* monoclinic ZrSnO$_4$ (P2$_1$/c): PET-OMAD-S (machine-learned potential) volume 11 Å^3/atom
* Mg4InSb (R-3m): MACE-MPA-0 (machine-learned potential) volume 26 Å^3/atom
* L12 Fe$_3$Ni: GGA-PBE volume 12 Å^3/atom
* monoclinic Y$_2$Ga$_2$AlN$_5$ (Cm): PET-OMAD-S (machine-learned potential) volume 12 Å^3/atom
* rhombohedral Na$_2$TaNbO$_6$ (R$\bar{3}$): GGA-PBE volume 12 Å^3/atom
* monoclinic ordered Ta$_{1.5}$Nb$_{0.5}$O$_5$ (Pm): SevenNet-0 (machine-learned potential) volume 19 Å^3/atom
* rhombohedral sodium metaniobate (NaNbO$_3$) (R3c): GGA-PBEsol volume 12 Å^3/atom; vs measured: volume = 11.93 Å³/atom (84 K, diffraction)
* rock-salt zirconium(III) nitride: GGA-PBE volume 12 Å^3/atom; vs measured: volume = 11.99 Å³/atom (diffraction)
* hexagonal Hf$_3$AsPS$_3$ (P$\bar{6}$): revPBE volume 20 Å^3/atom
* rhombohedral silver hydrogen difluoride (AgHF$_2$) (R$\bar{3}$m): PET-MAD-S 1.6 (machine-learned potential) volume 14 Å^3/atom
* monoclinic MgH$_4$ZnO$_4$ (P2/m): PBE+D3(BJ) volume 8 Å^3/atom
* SnSi4Ge3C2 (Imm2): GFN1-xTB (tight binding) volume 18 Å^3/atom
* orthorhombic PtPdZn$_2$ (Pmmm): GGA-PBEsol volume 14 Å^3/atom
* orthorhombic ordered W$_{0.5}$Mo$_{0.5}$Te$_2$ (Pmn2$_1$): r2SCAN+D3(BJ) volume 26 Å^3/atom
* trigonal cadmium germanium nitride (CdGeN$_2$) (P3m1): GGA-PBEsol volume 13 Å^3/atom
* trigonal ordered Hg$_{0.5}$Cd$_{0.5}$Se (P3m1): Stillinger-Weber (force field) volume 28 Å^3/atom
* trigonal CSi$_3$ (P3m1): GGA-PBEsol volume 15 Å^3/atom
* monoclinic ZnCd$_2$Te$_3$ (Cm): PET-OMat-S (machine-learned potential) volume 34 Å^3/atom
* rhombohedral AlIr (R$\bar{3}$m): DFT-LDA volume 14 Å^3/atom
* tetragonal Ba$_4$BiAsSb$_2$O$_{12}$ (I4/mmm): GGA-PBEsol volume 15 Å^3/atom
* orthorhombic NaSi$_2$N$_3$ (Cmc2$_1$): r2SCAN+D3(BJ) volume 10 Å^3/atom; vs measured: volume = 10.59 Å³/atom (293 K, diffraction)
* orthorhombic CaPbTi$_2$O$_6$ (Pmm2): BLYP (remark: doubtful: it relaxed to a cell whose proportions differ from the given one's by over 8%) volume 14 Å^3/atom
* cubic CsKSiF$_6$ (F$\bar{4}$3m): GGA-PBEsol volume 17 Å^3/atom
* monoclinic HfZr$_3$Se$_4$S$_4$ (C2): r²SCAN volume 25 Å^3/atom